Simulation summary

DFT-LDA predicts that hexagonal NbWSe4 [P-6m2] has a density of states within about 0.4 eV of the Fermi energy of 0.399 states/eV per atom.

r2SCAN meta-GGA predicts that InI [Cmcm] has an electron effective mass m* of 0.25 m_e.

WC predicts that tetragonal ordered Sr0.5Ca0.5CoO2 [P4/mmm] (superlattice with 2/2 periodicity) has a density of states within about 0.4 eV of the Fermi energy of 0.644 states/eV per atom, a spin polarisation in the vicinity of the Fermi level of -74.22 % and a max. atomic spin moment m_s of 1.821 μ_B.

DFT-LDA predicts that NbSb2 [C2/m] has a calculated band-gap energy of 0.00 eV.

DFT (PBE) predicts that LaYLuAlO6 [R3] (1 + 1 superlattice) has a calculated band-gap energy of 4.05 eV.

Experimentally, Ag2O (Pn-3m) has a volume of 17.98 Å³/atom (diffraction). DFT-LDA predicts that cubic Ag2O [Pn-3m] has a volume per atom of 16.9 Å^3/atom.

r2SCAN meta-GGA gives CsRbBr2 [P4/mmm] (3 + 3 superlattice) a volumetric mass density of 4.153 g/cm^3, an average nearest-neighbor distance of 3.652 angstrom, a unit-cell parameter a of 4.223 angstrom, a c-axis lattice parameter of 25.43 angstrom, an average distance from Cs to its 8 nearest neighbors of 3.707 angstrom and an average distance from Rb to its 8 nearest neighbors of 3.618 angstrom.

In experiments on NiFe (P4/mmm), the volume is 11.49 Å³/atom (diffraction). DFT (PBE) predicts that tetrataenite (NiFe) has a volume per atom of 11.3 Å^3/atom.

In the lab, ZnTe (phase not stated) shows an electron mass of 0.122 m_e (3.5 K, cyclotron resonance). DFT-LDA gives wurtzite ZnTe an electron effective mass m* of 0.07 m_e.

Experiment gives HfO2 (P21/c) a volume of 11.53 Å³/atom (diffraction). DFT (PBEsol) predicts that rutile HfO2 has a volume per atom of 12.3 Å^3/atom.

r2SCAN meta-GGA gives orthorhombic ordered Cs0.25K0.25Na0.5Au [Pmmm] (superlattice with 1/1 periodicity) a calculated band-gap energy of 0.00 eV.

DFT (PBE) predicts that IrPd [Pmmn] (2 + 2 superlattice) has a calculated band-gap energy of 0.00 eV.